Simulation summary

InPbI2Br (Cm) by PET-MAD-S 1.6 (machine-learned potential) (remark: without LO-TO splitting) => highest zone-center phonon frequency 130 cm⁻¹
TiRhAs (F-43m) by HSE06 => lattice constant a 5.829 Å, density 7.571 g/cm³, mean distance to the nearest neighbour 2.524 Å, mean distance from Ti to its 4 nearest neighbours 2.524 Å
Li4CaSb2 (R-3m) by r²SCAN => formation energy -0.89 eV per atom
BiTeF (P3m1), +0.8% uniaxial deformation along [11-20] by HSE06+D3 (remark: without LO-TO splitting) => highest zone-center phonon frequency 173 cm⁻¹
YHf2N3 (P-3m1), -1% uniaxial strain along [0001] by HSE06 => calculated band gap 0.00 eV
ferroelectric LiNbO3 (R3c), at 6 GPa by HSE06 => calculated smallest direct gap 5.262 eV [measured: LiNbO3 (R3c) at ambient pressure: smallest direct gap = 4.12 eV (optical absorption)]
Mg2CdZnS4 (Amm2) by PET-OMAD-S+D3(BJ) (machine-learned potential) => shear modulus (Hill average) 18.75 GPa, Young's modulus (Hill average) 51.33 GPa, Poisson's ratio (Hill average) 0.369, longitudinal speed of sound in a polycrystal 5.140 km/s, transverse speed of sound in a polycrystal 2.344 km/s, elastic Debye temperature 282.6 K
ScAlN2 (C2/m), +2% uniaxial strain along [100] by PBEsol => energy relative to the unstrained cell 5.416 meV/atom, uniaxial stress, positive in tension 9.009 GPa
Mg4Au3Ga (P4/mmm) by r²SCAN => density of states within about 0.2 eV of the Fermi level 0.276 states/eV per atom
Nb3Au2 (I4/mmm), -1.5% uniaxial strain along [100] by HSE06 => calculated band gap 0.00 eV
Mg4SbPN6 (Cm) by PET-OMAD-S (machine-learned potential) => shear modulus (Hill average) 69.49 GPa, Young's modulus (Hill average) 177.7 GPa, Poisson's ratio (Hill average) 0.278, longitudinal speed of sound in a polycrystal 7.737 km/s, transverse speed of sound in a polycrystal 4.287 km/s, elastic Debye temperature 617.2 K
ordered W1.5Mo1.5Al (P-4m2) by PBEsol => elastic constant C33 290.2 GPa, elastic constant C44 132.1 GPa, Poisson's ratio (Hill average) 0.366, longitudinal speed of sound in a polycrystal 5.309 km/s, transverse speed of sound in a polycrystal 2.443 km/s, elastic Debye temperature 330.9 K
Ti2ZnPb (P4/mmm) by HSEsol => calculated band gap 0.00 eV
MoN2 (P63/mmc), -2.4% uniaxial strain along [11-20] by PBEsol => lowest optical phonon at the zone centre (negative if imaginary) 162.1 cm⁻¹, mean lattice thermal conductivity at 300 K 133.4 W/(m K), lattice thermal conductivity across the c axis at 300 K 131.7 W/(m K), lattice thermal conductivity along the c axis at 300 K 136.9 W/(m K), mean lattice thermal conductivity at 300 K with a single isotope of each element 189.9 W/(m K)
Ta2WO8 (Cm) by PBEsol => hole mass (harmonic mean over directions) 2.403 m_e
LiScSn2O6 (R3) by N12 => volume 11.3 Å³ per atom